| Compound | Space group | Case | measured | Theory | Remark | Calculated VBM–CBM gap [eV] |
|---|---|---|---|---|---|---|
| InGaSe2 | P-3m1 | - | - | HSE06 | - | 1.22 |
| GePbCSn | R3m | - | - | LDA | - | 0.00 |
| nickel subselenide (Ni3Se2) | R32, no. 155 | lattice fixed to that of Ni3S2 | - | RPBE+SOC | - | 0.00 |
| MgCdTe2 | I-42d, no. 122 | uniaxial [001] strain of +1% | - | PBE0 | - | 3.02 |
| Zr3HfO8 | Amm2, no. 38 | - | - | HSE06@PBE | - | 6.15 |
| PtNiGe | P63/mmc | - | - | rev-vdW-DF2 | - | 0.00 |
| SnGeO4 | Pnc2, no. 30 | (001)-plane biaxial strain: +3%, cell clamped out of plane | - | rev-vdW-DF2 | - | 0.54 |
| spinel ZnGa2O4 | Fd-3m | - | - | HSE06@PBE | - | 3.96 |
| CsRbZrCl6 | F-43m, no. 216 | uniaxial [110] strain of -0.8% | - | PW91 | - | 3.63 |
| InGaZnO4 | R3m | +2.4% biaxial strain in the (0001) plane | unstrained InGaZnO4 (R-3m): band gap 3.5 eV (single crystal) | PBEsol | - | 1.11 |
| ditantalum pentoxide (Ta2O5) | Cmmm, no. 65 | (100) in-plane biaxial strain of +1% | unstrained Ta2O5 (phase not stated): band gap 3.9 eV | HSE06@PBE | - | 3.98 |
| Ru3IrO8 | Cmmm, no. 65 | (010)-plane biaxial strain: +2%, cell clamped out of plane | - | r2SCAN | - | 0.00 |
| CoNi3 | R-3m, no. 166 | [0001] axis strained by -1.5%, remaining dimensions unchanged | - | PBEsol | - | 0.00 |
| scheelite-type NaO4I | I41/a | at 6 GPa | - | HSE06@PBE | - | 3.81 |
| HfPtS4 | P2/m, no. 10 | - | - | PBE | - | 0.67 |
| α-quartz-type GaAsO4 | P3121 | -1.6% uniaxial strain along [11-20] | - | HSE06@PBE | - | 5.14 |
| TiPtSe4 | P2/m, no. 10 | under 4 GPa | - | PBE+D3(BJ) | - | 0.00 |
| HgZn3S2Se2 | Amm2, no. 38 | (010) in-plane biaxial strain of -1% | - | WC | - | 0.82 |
| 1T-TiSe2 | P-3m1 | +1.5% biaxial strain in the (0001) plane, other dimensions held | unstrained TiSe2 (1T, normal state (1x1x1), P-3m1): band gap 0.07 eV (300 K, earlier equilibrium experiments) | LDA | - | 0.00 |
| InCuSc2O4 | P-6m2, no. 187 | lattice fixed to that of InCuGa2O4 | - | PBE | - | 0.00 |
| Pb2AlNbO6 | P4/mmm, no. 123 | uniaxial [110] strain of +2% | - | HSE06@PBE | - | 2.41 |
| Bi2InSbTe6 | - | 2D form | - | PBEsol | - | 0.33 |
| Cd2Zn3Se4Te | Imm2 | -3% biaxial strain in the (001) plane | - | HSEsol | - | 1.09 |
| SnSi4Ge5 | I-4m2, no. 119 | (001) in-plane biaxial strain of +3% | - | AM05 | doubtful: the gap is so narrow that the bands may be crossed or inverted | 0.03 |